NaLiFe2S4 [No. 4] by r2SCAN -> calculated lowest direct bandgap 1.33 eV
ilmenite NaSbO3 [R-3] by r2SCAN -> net magnetization 0.0 μB/atom
strontium hexafluorozirconate [No. 84] by r2SCAN -> cell volume per atom 14 Å³ per atom
RbTiCl4 [No. 36] by r²SCAN+U+rVV10 -> crystallographic density D_x 2.85 g/cm³, energy above the convex hull of competing phases 61 meV/atom
HfWIr2Si2 [No. 11] by r2SCAN -> maximum local magnetic moment 0.29 μB, magnetization 0.04 T, Fermi-level spin polarization magnitude 27 %, energy gain of the FM state over the most stable alternative spin configuration 4 meV per magnetic atom
Sr3Au2Zn2As4 [No. 164] by r2SCAN -> cell volume per atom 24 Å³ per atom
Ni3Be2Zn3 [P4/mmm] by r2SCAN -> net magnetization 0.0 μB/atom
Cs2CaOsH6 [No. 225] by r2SCAN -> elastic shear modulus 16.4 GPa, elastic modulus (E) 43.6 GPa
AlCrWO6 [P42nm] by r²SCAN+U -> calculated electronic band gap 2.0 eV
Ba5CaSi2O10 [No. 5] by GW (G0W0@r²SCAN) -> calculated electronic band gap 5.8 eV
CdCoTc2O6 [No. 146] by r²SCAN+U -> crystallographic density D_x 6.89 g/cm³, energy above the convex hull of competing phases 34 meV/atom
CuHg2GaO4 [No. 10] by r2SCAN -> ΔH_f -0.7 eV atom⁻¹
manganese(III) hydroxide [No. 1] by r²SCAN+U+rVV10 -> cell volume per atom 7 Å³ per atom
CaAu [Pm-3m], no spin by r2SCAN -> crystallographic density D_x 8.40 g/cm³, atomisation energy per atom 3.57 eV atom⁻¹, DOS at the Fermi level 0.66 per eV per atom
TlSnF3 [No. 63] by r²SCAN+rVV10 -> ΔH_f -2.2 eV atom⁻¹
MgNiIrGa [No. 216] by r2SCAN -> net magnetization 0.1 μB/atom
Rb2PtC2 [No. 164] by r²SCAN+rVV10 -> crystallographic density D_x 5.05 g/cm³, atomisation energy per atom 4.77 eV atom⁻¹
TiV2C3 [P63/mmc] by r2SCAN -> bulk modulus K 297 GPa
Sr2MgF6 [No. 164] by HSE06 -> net magnetization 0.0 μB/atom
NpOs2 [No. 225] by r²SCAN+rVV10 -> net magnetization 0.6 μB/atom [expt.: NpOs2 (Fd-3m): saturation moment per atom = 0.1467 μB (bulk magnetization)]
Zn3InGaO6 [No. 160] by HSE06 -> calculated lowest direct bandgap 2.80 eV
PdTiF8 [No. 44] by r2SCAN -> calculated electronic band gap 1.7 eV
scheelite strontium tungstate [No. 88] by HSE06 -> calculated lowest direct bandgap 6.06 eV, calculated band-gap energy (incl. SOC) 6.02 eV
RbAu2Br7 [C2] by r²SCAN+rVV10 -> crystallographic density D_x 5.27 g/cm³, atomisation energy per atom 2.43 eV atom⁻¹